In the lab, BPO4 (I-4) shows a volume of 10.38 Å³/atom (diffraction). We ran PBEsol on cristobalite-type boron orthophosphate in No. 82 and found that its volume is 10.6 Å³ per atom.

We ran PET-OMat-S (machine-learned potential) on Ni3AgCuIn in No. 187 (at 2.5 GPa) and found that its volume is 13.6 Å³ per atom.

We ran PET-OMAD-S (machine-learned potential) on Ga2NP in No. 156 and found that its volume is 15.5 Å³ per atom.

When Ba2TiSnO6 in No. 123 is calculated with rigid-ion Morse (force field), the volume is 13.4 Å³ per atom.

When HfZr2TiO8 in No. 3 (P2 configuration, 25% heteroatomic pairs) is calculated with PBEsol+U, the volume is 13.5 Å³ per atom.

As measured, unstrained BN (F-43m) has a volume of 5.91 Å³/atom (diffraction). When boron nitride (BN) in No. 42 (-2.4% equibiaxial strain in (010)) is calculated with optB88-vdW, the volume is 8.4 Å³ per atom.

We ran PET-OMAD-S (machine-learned potential) on KYNiO3 in Imm2 and found that its volume is 12.7 Å³ per atom.

We ran PBEsol on Ga4NAs3 in No. 156 and found that its volume is 19.8 Å³ per atom.